First-principles data

r2SCAN+rVV10 predicts that D03 trimanganese silicide (remark: doubtful: the cell isn't fully relaxed) has a N(E) within ~0.4 eV of E_F of 0.513 states/eV per atom, a spin polarization around the Fermi energy of 98.47 % and a maximum spin magnetic moment on a single atom of 2.970 μB. As measured, it has an ordered moment of 0.19 μB (single crystal, for Mn, single-crystal neutron diffraction).
HISS+SOC predicts that a (101̄0) thin film of Pd₂LaMgGe₂ (≈8-Å-thick layer with the outermost Pd substituted by Ag, indices in the ordered crystal's lattice basis) has a calculated bandgap energy of 0.0 eV.
r2SCAN+rVV10 gives orthorhombic cadmium metastannate a formation enthalpy of -1.7 eV per atom.
HSE06 hybrid DFT predicts that the K2NiF4-type ZrBa₂O₄ (100) surface (8.3 Å thin film) has a surface energy of 0.8 J/m².
DFT (PBEsol) predicts that a neutral Y vacancy (14-fold site) in Y3GaN in Cmcm (30-atom cell) has a N(E) within ~0.4 eV of E_F of 0.695 states/eV per atom.
DFT (PBEsol) gives the AlRu₂P (100) surface in Cmcm (7.7 Å thin film) a surface energy of 2.3 J/m².
r2SCAN meta-GGA gives a neutral hafnium self-interstitial (Hfᵢ) in ordered Hf₀.₇₅Zr₀.₂₅O₂ in P4̄2m (supercell of 24 atoms) a calculated maximum gap around the Fermi energy of 2.626 eV and a calculated gap between the highest occupied and lowest unoccupied levels of 1.270 eV.
r2SCAN+D3(BJ)-ATM+SOC predicts that Cu2ZrS3 in P21/m has a m_e* of 0.77 mₑ.